Simulation summary

crystal  space group  case  functional  result  lab value
AgTaS3  Cmcm, orthorhombic  -  PBEsol  lattice constant a 3.334 Å; lattice constant b 13.94 Å; lattice constant c 7.703 Å  a = 3.376, b = 14.061, c = 7.749 Å (diffraction, on the paper's own axes)
TiZrS3Se  P3m1  Lu substituting for Zr, 1 in 4  rev-vdW-DF2  lattice constant a 3.575 Å; lattice constant c 11.59 Å; mean distance from the doped site to its 6 nearest neighbours 2.609 Å; change in volume per atom 0.185 %  -
La2FeAlO6  R-3  Mg substituting for Fe, 1 in 4  PBEsol  lattice constant a 5.390 Å; lattice constant c 13.05 Å; mean distance from the doped site to its 6 nearest neighbours 2.009 Å; change in volume per atom 1.341 %  -
zircon-type LuPO4  -  -  PBEsol  lattice constant a 6.795 Å; lattice constant c 5.952 Å; density 6.524 g/cm³; mean distance to the nearest neighbour 1.665 Å; shortest distance between two atoms 1.548 Å  a = 6.783, c = 5.947 Å (xenotime), density = 6.5 g/cm³ (single crystal, Ce-activated)
W3Mo5N8  Pm  -  r2SCAN  lattice constant a 4.930 Å; lattice constant b 2.839 Å; lattice constant c 11.46 Å  -
TiSe2  -  isolated sheet, with +3% equibiaxial strain applied in the sheet plane  PBEsol  lattice constant a 3.564 Å; height between the outermost atoms 3.015 Å  -
marcasite-type RuSb2  Pnnm, orthorhombic  Sn-on-Sb substitution (Sn_Sb), substituted fraction x = 1/16  PBEsol  lattice constant a 5.976 Å; lattice constant b 6.655 Å; lattice constant c 3.174 Å; mean distance from the doped site to its 6 nearest neighbours 2.873 Å; change in volume per atom 0.199 %  -
rutile CrO2  P42/mnm, tetragonal  -  PBEsol  lattice constant a 4.397 Å; lattice constant c 2.890 Å; density 4.994 g/cm³; mean distance to the nearest neighbour 1.886 Å; shortest distance between two atoms 1.886 Å  a = 4.421 Å (rutile), density = 4.89 g/cm³ (tetragonal, 298 K)
In3GaAlSb5  Cm, monoclinic  Cd-on-In substitution (Cd_In) (site 1 of 3), substituted fraction x = 1/9  PBE  lattice constant a 15.14 Å; lattice constant b 4.546 Å; lattice constant c 11.18 Å; mean distance from the doped site to its 4 nearest neighbours 2.821 Å; change in volume per atom -1.001 %  -
LaSbTe  P4/nmm, tetragonal  -  PBEsol  lattice constant a 4.358 Å; lattice constant c 9.446 Å; density 7.188 g/cm³; mean distance to the nearest neighbour 3.166 Å; shortest distance between two atoms 3.082 Å  a = 4.399, c = 9.566 Å (single crystal, 273 K, single-crystal X-ray diffraction)
tetragonal WO3  P4/ncc, tetragonal  -  PBEsol  lattice constant a 5.269 Å; lattice constant c 7.833 Å  a = 5.288, c = 7.863 Å (diffraction)
TaTi2Si3C6  P3m1, trigonal  -  PBEsol  lattice constant a 3.186 Å; lattice constant c 16.02 Å  -
MoMn  Cmmm, orthorhombic  -  PBE  lattice constant a 3.122 Å; lattice constant b 4.279 Å; lattice constant c 4.124 Å; density 9.097 g/cm³; mean distance to the nearest neighbour 2.586 Å; shortest distance between two atoms 2.586 Å  -
YSc2InN4  I-4m2, tetragonal  -  PBEsol  lattice constant a 4.623 Å; lattice constant c 9.232 Å; density 5.884 g/cm³; mean distance to the nearest neighbour 2.237 Å; shortest distance between two atoms 2.195 Å  -
ordered Mg0.2Cd0.8O  C2/m, monoclinic  In-on-Cd substitution (In_Cd) (site 2 of 2), substituted fraction x = 1/12  PBEsol  lattice constant a 10.91 Å; lattice constant b 3.250 Å; lattice constant c 8.049 Å; mean distance from the doped site to its 6 nearest neighbours 2.222 Å; change in volume per atom 0.689 %  -
alpha-quartz GeO2  P3221  -  PBEsol  lattice constant a 4.987 Å; lattice constant c 5.691 Å; density 4.253 g/cm³; mean distance to the nearest neighbour 1.752 Å; mean distance from Ge to its 4 nearest neighbours 1.755 Å  a = 4.987, c = 5.652 Å (α-quartz type, 299 K), density = 4.25 g/cm³ (hexagonal, 298 K)